First-principles data

DFT (LDA) predicts that wurtzite AlN co-doped with Mg (37.5% of cation sites) and W (12.5% of cation sites) (stress-free, one quasi-random Al24Mg18W6N48 cell) (remark: not checked against measurements) has an a-axis lattice parameter of 3.259 Å and a c of 4.903 Å.

DFT (PBEsol) gives B-doped wurtzite AlN with B on 16.7% of cation sites, filling adjacent (0001) planes one after another (stress-free, Al40B8N48 cell) (remark: not checked against measurements) an a-axis lattice parameter of 3.085 Å and a c of 4.829 Å.

RPBE gives epsilon-NiIn an a-axis length of 5.3384 Å and a lattice constant c of 4.4319 Å. Experiment gives NiIn (P6/mmm) a = 5.2, c = 4.34 Å (ε, B35, phase stable below 840 C).

DFT (PBEsol) predicts that rock salt-type Ga0.75Sc0.25N:La (8.33% of cations) (stress-free, one quasi-random Ga32Sc12La4N48 cell) (remark: not checked against measurements) has an a-axis lattice parameter of 4.462 Å.

DFT (r2SCAN) predicts that Y3Tl5 (Cmcm, no. 63) (axes b < a < c) has an a-axis length of 10.029 Å, a b of 8.129 Å and a lattice constant c of 10.472 Å.

DFT (r2SCAN) predicts that layered hexagonal (held flat) Al0.75Sc0.25N with La on 4.17% of the cation sites (stress-free, one quasi-random Al34Sc12La2N48 cell) (remark: not checked against measurements) has an a-axis lattice parameter of 3.446 Å and a c of 4.333 Å.

DFT (PBEsol) predicts that polar orthorhombic (Pca21) ZrO2 with Co on 9.38% of the cation sites and compensating vacancies on 4.69% of the O sites (stress-free, one quasi-random Zr29Co3O61 cell) (remark: not checked against measurements) has an a-axis lattice parameter of 5.226 Å, a lattice parameter b of 5.036 Å and a c of 5.091 Å.

r²SCAN+rVV10 gives perovskite-phase SrTiO3 ((111) film clamped to the lattice of SrRuO3, space group Cc, pseudocubic axes a ≤ b ≤ c) (remark: not checked against measurements) a cell length a of 3.903 Å, a b of 3.903 Å, a lattice constant c of 3.903 Å, a V/Z of 59.44 Å³, an average cation–anion–cation bond angle between linked octahedra of 172.7 deg and a maximum absolute deviation of the lattice angles α, β, γ from 90° of 0.2 deg.

RPBE gives W2N (I4_1/amd, no. 141) (remark: the lattice has imaginary phonons at 295 K in one or more functionals) an a-axis length of 4.3128 Å and a lattice constant c of 7.9902 Å.

RPBE predicts that B2 TiRu has an a-axis length of 3.101 Å. Measurements on it find a = 3.067 Å (B2).

RPBE gives BaGe (Cmcm, no. 63) (axes c < a < b) an a-axis length of 5.124 Å, a b of 12.386 Å and a lattice constant c of 4.418 Å. Measurements on BaGe (Cmcm) find a = 5.062, b = 11.954, c = 4.301 Å (X-ray diffraction, on the paper's own axes).

hybrid DFT (HSE06) predicts that wurtzite AlN co-doped with Zn (12.5% of cation sites) and Ti (12.5% of cation sites) (stress-free, one quasi-random Al36Zn6Ti6N48 cell) (remark: not checked against measurements) has an a-axis lattice parameter of 3.156 Å and a c of 5.001 Å.

hybrid DFT (HSE06) gives polar orthorhombic ZrO2 with Ti substituting for 18.8% of the cations (stress-free, one quasi-random Zr26Ti6O64 cell) (remark: not checked against measurements) an a-axis lattice parameter of 5.328 Å, a lattice parameter b of 4.994 Å and a c of 5.053 Å.

DFT (r2SCAN) predicts that polar orthorhombic (Pca21) Hf0.5Zr0.5O2 with La on 12.5% of the cation sites, Ti on 6.25% of the cation sites and compensating vacancies on 3.12% of the O sites (stress-free, one quasi-random Hf13Zr13La4Ti2O62 cell) (remark: not checked against measurements) has an a-axis lattice parameter of 5.295 Å, a lattice parameter b of 5.140 Å and a c of 5.161 Å.

RPBE predicts that LiPdAl2 (Fm-3m, no. 225) has an a-axis length of 6.154 Å. As measured, it has a = 6.046 Å (diffraction).

DFT (r2SCAN) gives NaCl-type GaN with 4.17% Ca and 2.08% Nb substitution on the cation sublattice (stress-free, one quasi-random Ga45Ca2NbN48 cell) (remark: not checked against measurements) an a-axis lattice parameter of 4.257 Å.

r²SCAN+rVV10 predicts that Ba-substituted perovskite SrZrO3 (6 Ba on Sr sites per 8 formula units) (one quasi-random cell, stress-free, space group P21/m, pseudocubic axes a ≤ b ≤ c) (remark: not checked against measurements; its symmetry isn't settled) has a cell length a of 4.162 Å, a b of 4.162 Å, a lattice constant c of 4.193 Å, a V/Z of 72.64 Å³, an average cation–anion–cation bond angle between linked octahedra of 169.0 deg and a maximum absolute deviation of the lattice angles α, β, γ from 90° of 0.1 deg.

DFT (LDA) predicts that TiO2 in the rutile structure with Al on 2 of the Ti sites and 1 O site left vacant in 8 formula units (lowest arrangement found, (100) film at -1% biaxial strain, space group P1, the ideal rutile cell's axes) (remark: not checked against measurements) has a cell length a of 4.559 Å, a b of 4.459 Å, a lattice constant c of 2.898 Å, a V/Z of 29.45 Å³ and a maximum absolute deviation of the lattice angles α, β, γ from 90° of 1.6 deg.

DFT (r2SCAN) predicts that wurtzite AlN co-doped with Be (12.5% of cation sites) and Hf (12.5% of cation sites) (stress-free, one quasi-random Al36Be6Hf6N48 cell) (remark: not checked against measurements) has an a-axis lattice parameter of 3.157 Å and a c of 4.919 Å.

DFT (r2SCAN) predicts that CaNi4Sn2 (I4/mcm) has an a-axis length of 7.646 Å and a lattice constant c of 7.783 Å.

RPBE gives B2 ScZn (Pm-3m, no. 221) an a-axis length of 3.392 Å. Experiment gives ScZn (Pm-3m) a = 3.35 Å (diffraction).

DFT (r2SCAN) predicts that Ta2OsB2 (P4/mnc) has an a-axis length of 5.880 Å and a lattice constant c of 6.861 Å.

DFT (r2SCAN) predicts that polar orthorhombic (Pca2_1) Hf0.5Zr0.5O2, Gd on 6.25% of cation sites, Sc on 6.25% of cation sites, compensating O vacancies on 3.12% of O sites (stress-free, one quasi-random Hf14Zr14Gd2Sc2O62 cell) (remark: not checked against measurements; the polar phase is strongly distorted) has an a-axis lattice parameter of 5.236 Å, a lattice parameter b of 5.085 Å and a c of 5.123 Å.

DFT (PBEsol) gives polar orthorhombic (Pca21) Hf0.5Zr0.5O2 with W on 6.25% of the cation sites and compensating vacancies on 3.12% of the cation sites (stress-free, one quasi-random Zr15Hf14W2O64 cell) (remark: not checked against measurements) an a-axis lattice parameter of 5.245 Å, a lattice parameter b of 5.014 Å and a c of 5.045 Å.